Computed values

At the HSE06 level, NaSbS2 [P4122] shows a V/N of 24.4 Å³/atom. Measurements on NaSbS2 (P-1) find a volume of 23.95 Å³/atom (diffraction). According to r2SCAN+rVV10, tetragonal KCu8Se8 [I4/mmm] has a V/N of 19.5 Å³/atom. According to vdW-DF3-opt2, BaTaS3 [P63/mmc] has a V/N of 22.9 Å³/atom. Measurements on it find a volume of 23.31 Å³/atom (diffraction). At the r2SCAN+rVV10 level, trigonal Rb3Sn2Br9 [P3m1] shows a V/N of 34.6 Å³/atom. According to optB86b-vdW, trigonal Ca4Bi2Te3I2 [P-3m1] has a V/N of 35.5 Å³/atom. According to r²SCAN, Cs2YCuBr6 [Cm] has a V/N of 34.6 Å³/atom. According to r²SCAN, hexagonal Yb2ReOs3 [P63/mmc] has a V/N of 17.6 Å³/atom. At the r2SCAN+rVV10 level, Ta3Co [Pm-3n] shows a V/N of 16.0 Å³/atom. According to r2SCAN+rVV10, Ba3AsBr3 [Pm-3m] has a V/N of 40.6 Å³/atom. According to r²SCAN, LaIrSiH [P4/nmm] has a V/N of 16.9 Å³/atom. At the r2SCAN+rVV10 level, monoclinic RhTe2 [C2/m] shows a V/N of 23.7 Å³/atom. As measured, RhTe2 (Pa-3) has a volume of 22.27 Å³/atom (diffraction). According to r2SCAN+rVV10, Li2SrGeS4 [I-42m] has a V/N of 20.7 Å³/atom. Experiment gives it a volume of 20.73 Å³/atom (293 K, diffraction).